HSEsol predicts that Rb₁₃NaMgGe₁₆ (P2₁/c) has a net moment of 0.00 μB per atom.
r2SCAN+rVV10 gives CsCl-type RuAl a volume of 13.2 Å³ per atom. In experiments on it, the volume is 13.39 Å³/atom (diffraction).
DFT (r2SCAN) predicts that CuIn (Pnma) has a net moment of 0.00 μB per atom.
r2SCAN+rVV10 predicts that HgMo₂Te₄ (R3̄m) has an energy of formation of -0.24 eV per atom.
hybrid DFT (HSE06) predicts that BaBe₂As₂ (P3̄m1) has a theoretical band gap of 0.58 eV.
r2SCAN+rVV10 predicts that K₂Hf₄Ta₂N₉ (C2/m) has a net moment of 0.00 μB per atom.
DFT (r2SCAN) gives Zr₂(CN₂)N₂ (P6₃/mmc) a net moment of 0.00 μB per atom.
HSE06, as a correction to r2SCAN+rVV10 predicts that the (001) facet of SnMoO₄F₂ (P1̄) has an ionisation energy by HSE06 of 10.60 eV and an electron affinity by HSE06 of 5.91 eV.
DFT (r2SCAN) predicts that Sr₈Hf₃Ge₅O₂₄ (I4₁/a) has a density of 5.73 g/cm³, an energy above competing phases of 29 meV/atom and a cohesive energy of 5.94 eV/atom.
a learned potential, on slabs that it relaxed and DFT didn't predicts that Y₂NiCuC₂ (I4/mmm) (face: (0 0 1)) has a mean surface energy of the equilibrium shape, from slabs that a learned potential relaxed and DFT didn't of 1.63 J/m², a share of the equilibrium shape on its main form of face, from slabs that a learned potential relaxed and DFT didn't of 47 %, a flatness of the equilibrium shape, from slabs that a learned potential relaxed and DFT didn't of 1, an elongation of the equilibrium shape, from slabs that a learned potential relaxed and DFT didn't of 1.34, a sphericity of the equilibrium shape, from slabs that a learned potential relaxed and DFT didn't of 0.92 and a share of the equilibrium shape on {001}, from slabs that a learned potential relaxed and DFT didn't of 11 %.
r2SCAN+rVV10 predicts that EuIn17SbSe8S9 (P3m1) has a density of 4.57 g/cm³, an energy above competing phases of 173 meV/atom and a cohesive energy of 3.34 eV/atom.
DFT (r2SCAN) gives ThRu (Cmcm) a mean surface energy of the equilibrium shape of 1.23 J/m², a share of the equilibrium shape on its main form of face of 34 %, a flatness of the equilibrium shape of 1.31, an elongation of the equilibrium shape of 1.05, a sphericity of the equilibrium shape of 0.91 and a formation energy of a 5 nm particle of -0.314 eV per atom.
hybrid DFT (HSE06) predicts that WMoO6 (P21/c) has a volume of 13.9 Å³ per atom.
DFT (r2SCAN) predicts that the (112̄0) facet of Hf₂W₃Al (P6₃/mmc) has a work function of 3.83 eV.
DFT (r2SCAN) predicts that the (110) facet of half-Heusler MgNiSb (remark: on (110), nearest to Ni) has a barrier to splitting gaseous H2 in r2SCAN of 0.04 eV.
r2SCAN+rVV10 gives InAlN2 (P1) a density of 5.55 g/cm³, an energy above competing phases of 47 meV/atom and a cohesive energy of 4.86 eV/atom.
DFT (r2SCAN) gives Ti2Ta2AlC3 (P63/mmc) (partner: Ag(111), face: (0 0 1)) a work of adhesion to Ag(111) by r2SCAN of 3.12 J/m².
r2SCAN+U predicts that BiCoO₃ (P2₁/m) has an energy of formation of -1.29 eV per atom.
DFT (r2SCAN) gives Sc2HfCO2 (P63/mmc) a density of 7.34 g/cm³, an energy above competing phases of 273 meV/atom, a cohesive energy of 6.89 eV/atom and a states at Fermi level of 0.08 per eV per atom.
DFT (r2SCAN) predicts that ScZrC₂ (R3̄m) has a bulk modulus of 190 GPa.
DFT (r2SCAN) predicts that the (011) surface of Ba2CeO4 (Pbam) has a surface energy of 0.82 J/m².
DFT (r2SCAN) gives RhF₃ (R3̄c) an energy of formation of -1.81 eV per atom. Experimentally, RhF3 (R-3c) has a formation enthalpy of -143.6 kcal/mol (298 K).
r2SCAN+rVV10 gives the (100) surface of AgNO3 (Pbca) an ionization potential of 6.70 eV.
hybrid DFT (HSE06) gives LaRhO₃ (Pbcm) a net moment of 0.00 μB per atom.